orthorhombic WVC2 [Pmm2] (+1% (001) biaxial strain) was studied in optB88-vdW, where its V/N equals 10 A^3/atom.

Within r2SCAN, monoclinic TiSi2O6 [C2/c] is found to have a V/N of 12 A^3/atom.

Within PET-OMat-S (machine-learned potential), monoclinic In2GaN3 [Pm] (-2.4% uniaxial strain parallel to [010]) is found to have a V/N of 14 A^3/atom.

Within PET-MAD-S 1.6 (machine-learned potential), rhombohedral In4GaP3Sb2 [R3m] (-0.75% (0001) biaxial strain) is found to have a V/N of 28 A^3/atom.

CuAu-ordered AlGaN2 (+2% (001) biaxial strain) was studied in PBEsol, where its V/N equals 11 A^3/atom.

monoclinic CoPt3GeSi3 [Pm] (+0.75% uniaxial strain parallel to [100]) was studied in PET-OMat-S (machine-learned potential), where its V/N equals 15 A^3/atom.

tetragonal ZrTiCo2As2 [P-4m2] was studied in r2SCAN, where its V/N equals 15 A^3/atom.

Within PBEsol, hexagonal Sc2InGaO6 [P-6m2] is found to have a V/N of 12 A^3/atom.

orthorhombic PtNi2 [Immm] was studied in MEAM (force field), where its V/N equals 12 A^3/atom.

hexagonal ZrN [P63/mmc] (+0.5% uniaxial strain parallel to [0001]) was studied in PBEsol, where its V/N equals 12 A^3/atom. In experiments on unstrained ZrN (Fm-3m), the volume is 11.99 Å³/atom (diffraction).

Within PET-OMat-S (machine-learned potential), monoclinic Sc3GaN4 [C2/m] is found to have a V/N of 11 A^3/atom.

ScInGa2O6 [P-3m1] was studied in PBEsol, where its V/N equals 11 A^3/atom.